Computed values

| Formula | Space group | Functional | Remark | Result | observed |
|---|---|---|---|---|---|
| Sc3GeSe2 | Immm | phonons alone in r2SCAN, at 300 K | - | electron λ<sub>mfp</sub> (300 K, r2SCAN, any SOC correction applied) 10.3 nm; resistivity due to phonon scattering at 300 K, calculated with the r2SCAN functional and any correction for spin-orbit interaction 19.64 μΩ·cm | - |
| HfO<sub>12</sub>Sr<sub>4</sub>Ti<sub>3</sub> | I4mm | hybrid DFT (HSE06) | - | average volume per atom 12.4 Å³ per atom | - |
| Hg<sub>4</sub>SSe<sub>3</sub> | P-4m2 | r2SCAN+rVV10 | - | total magnetic moment per atom 0.00 μB/atom | - |
| Na2ZnGeO4 | Pc | DFT (r2SCAN) | - | average volume per atom 13.2 Å³ per atom | volume = 13.26 Å³/atom (diffraction) |
| (111) CuSi<sub>4</sub>Zr<sub>2</sub> surface | Cmcm | r2SCAN+rVV10 | - | E<sub>vac</sub> − E<sub>F</sub> 4.27 eV | - |
| (120) calcium metagermanate perovskite surface | Pnma | DFT (r2SCAN) | - | γ<sub>surf</sub> 1.15 J/m2 | - |
| As<sub>2</sub>Lu<sub>4</sub>O<sub>9</sub> | P1 | r2SCANh | - | calculated band gap 3.77 eV | - |
| O<sub>6</sub>PdSr<sub>4</sub> | R-3c | AMSET without the carriers' screening of phonons (r2SCAN's bands fitted to HSE06's, with spin-orbit coupling) | - | POP share of the total hole scattering rate at 900 K (pure crystal) 99 %; p-type power factor anisotropy at 900 K (AMSET, best-axis peak over worst-axis value at the same doping) 1.4; doping-optimised p-type AMSET power factor along the most favourable axis at 900 K 1.5 μW/(cm K²); AMSET electrical conductivity at 900 K for a hole concentration of 10¹⁹ cm⁻³ 0.00 S/cm; hole drift mobility μ computed using AMSET at a carrier density of 10¹⁹ cm⁻³ and 900 K 0.0 cm²/(V s) | - |
| CaIn<sub>2</sub> | P6<sub>3</sub>/mmc | DFT (r2SCAN) | - | ρ(300 K) 30.6 μΩ·cm | - |
| Pd4SbAs | Cmc21 | r2SCAN+rVV10, harmonic | - | 1D u<sub>rms</sub>(Sb) at 298 K (r2SCAN+rVV10) 0.0872 Å | - |
| CaCu<sub>2</sub>O<sub>6</sub>Sc<sub>2</sub> | C2/m | r2SCAN+U | - | average volume per atom 11.5 Å³ per atom | - |
| Pd<sub>2</sub>Si<sub>3</sub>Y<sub>3</sub> | Cmcm | DFT (r2SCAN) | - | calculated density 5.96 g/cc; energy relative to competing phases 4 meV/atom; cohesive energy of the solid 5.33 eV/atom; total density of states (TDOS) at E<sub>F</sub> 0.30 per eV per atom | - |
| Li<sub>2</sub>GeO<sub>3</sub> (lithium metagermanate) | Cmc2<sub>1</sub> | DFT (r2SCAN) | - | total magnetic moment per atom 0.00 μB/atom | - |
| O<sub>12</sub>Ra<sub>4</sub>TiZr<sub>3</sub> | P4/mmm | G0W0@r2SCAN | - | hole Fermi-surface complexity factor from one-shot GW 0.9; assured G₀W₀ valence-band complexity factor 0.8; assured valence-band density of states effective mass in the G0W0 approximation 1.82 m₀ | - |
| Ca<sub>2</sub>Ge<sub>2</sub>Li<sub>4</sub>MgN<sub>6</sub> | C2/m | hybrid DFT (HSE06) | - | calculated band gap 4.16 eV | - |
| Ti4Re3Ni | Im-3m | DFT (r2SCAN) | the magnetic order is undecided | total magnetic moment per atom 0.05 μB/atom | - |